According to DFT (PBEsol), Sn3HfO8 in I-42m has a volume per atom of 11 Å^3/atom.

At the PET-OMAD-S (machine-learned potential) level, GaInSb2 in P3m1 (uniaxially strained by -1% along [11-20]) shows a volume per atom of 31 Å^3/atom.

According to PET-OMat-S (machine-learned potential), Nb in Im-3m has a volume per atom of 18 Å^3/atom. When it is measured, the volume is 17.98 Å³/atom (diffraction).

According to DFT (PBEsol), SnCSi2Te8 in P3m1 has a volume per atom of 53 Å^3/atom.

At the DFT (PBEsol) level, Sc4ZnMgO8 in F-43m shows a volume per atom of 12 Å^3/atom.

At the r2SCAN meta-GGA level, NaBiTi2O6 in Fm-3m shows a volume per atom of 12 Å^3/atom.

According to r2SCAN meta-GGA, GaIn5NAs5 in P3m1 has a volume per atom of 26 Å^3/atom.

At the DFT (PBE) level, Ba3CdTa2O9 in P-3m1 shows a volume per atom of 15 Å^3/atom.

According to MACE-MPA-0 (machine-learned potential), NiPtCo2 in C2/m (+1.2% equibiaxial strain in (001)) has a volume per atom of 13 Å^3/atom.

At the DFT (PBEsol) level, 2H-silicon carbide (starting from the wurtzite structure) shows a volume per atom of 10 Å^3/atom. In the lab, it shows a volume of 10.34 Å³/atom (diffraction).

At the MACE-MPA-0 (machine-learned potential) level, SrZrO3 (SZO) in R3m shows a volume per atom of 15 Å^3/atom. Experiment gives SrZrO3 (Pnma) a volume of 13.79 Å³/atom (diffraction).

At the DFT (PBE) level, AlInTi4C2 in P-6m2 (+1.5% equibiaxial strain in (0001)) shows a volume per atom of 15 Å^3/atom.